Calculated properties

| formula | symmetry | functional | remark | bulk modulus [GPa] | measured |
|---|---|---|---|---|---|
| SnAl₇ | P4/mmm, tetragonal | DFT-PBEsol | - | 69 | - |
| SrTaNO₂ | Pmc2₁, orthorhombic | DFT-PBEsol | - | 170 | - |
| CdZnSe₂ | P3m1, trigonal | DFT-PBE | - | 49 | - |
| AgPd₂FeO₄ | C2/m, monoclinic | CHGNet 0.3.0 (machine-learned potential) | - | 71 | - |
| Li₃GaAs₂Mo₂O₁₄ | P1̄, triclinic | MACE-MPA-0 (machine-learned potential) | - | 71 | - |
| FeCoPdNi | Pmmm, orthorhombic | MACE-MPA-0 (machine-learned potential) | - | 181 | - |
| Ca₂MnZnO₆ | P4/mmm, tetragonal | PET-OMat-S (machine-learned potential) | - | 122 | - |
| In₂BPSb₂ | P3m1, trigonal | DFT-PBE | - | 53 | - |
| CsCl-type LiHg | Pm3̄m, cubic | DFT-PBE | - | 32 | - |
| cubic WC | - | DFT-PBE | - | 367 | WC (WC type, P-6m2): bulk modulus 384 GPa |
| PtMg₂ | Fm3̄m, cubic | MACE-MPA-0 (machine-learned potential) | - | 65 | - |
| TeMoO₆ | P4/mmm, tetragonal | PET-MAD-S 1.6 (machine-learned potential) | - | 201 | - |
| AgYSe₂ | P3m1, trigonal | DFT-PBE | - | 42 | - |
| Lu3InS4 | Pm-3m | SevenNet-0 (machine-learned potential) | - | 79 | - |
| Cu₂O | Pn3̄m, cubic | DFT-PBEsol | doubtful | 143 | bulk modulus 110 GPa (cuprite, low-temperature limit) |
| B2 AgZn | - | DFT (LDA) | - | 129 | - |
| MoRu₂Al | Fm3̄m, cubic | DFT-PBE | - | 243 | - |
| In₅P₄As | R3m, rhombohedral | PET-MAD-S 1.6 (machine-learned potential) | - | 63 | - |
| SiSe₂ | I4̄2d, tetragonal | DFT-PBE | - | 19 | - |
| BaAl₂ | Fd3̄m, cubic | DFT-r2SCAN | - | 44 | - |
| Sn₂CGe | R3m, rhombohedral | PET-OMAD-S (machine-learned potential) | - | 73 | - |
| InGaS₂ | P3̄m1, trigonal | PET-OMAD-S+D3(BJ) (machine-learned potential) | - | 39 | - |
| Sn₂SiGe₃N₈ | Cm, monoclinic | PET-OMAD-S (machine-learned potential) | - | 210 | - |
| Ga₃NAs₂ | P3m1, trigonal | MACE-MPA-0 (machine-learned potential) | - | 71 | - |
| LiAlPI | R3m | PET-OMAD-S (machine-learned potential) | - | 20 | - |
| HfTi₂V₂N₅ | R3̄m, rhombohedral | PET-OMat-S (machine-learned potential) | - | 247 | - |
| BaMgSTe | R3m, rhombohedral | SevenNet-l3i5+D3(BJ) (machine-learned potential) | - | 48 | - |
| B2 CoFe | Pm-3m | DFT-PBEsol | - | 215 | bulk modulus 188 GPa (300 K) |
| CsMnH₃ | Pm3̄m, cubic | DFT-PBEsol | - | 41 | - |
| Co₃Pd₄Ni₃ | Cm, monoclinic | EAM (force field) | - | 159 | - |
| sulvanite-type Cu3TaS4 | P-43m | r²SCAN+rVV10 | - | 46 | - |
| Ga₂TeSe | R3m, rhombohedral | PBE+D3(BJ) | - | 29 | - |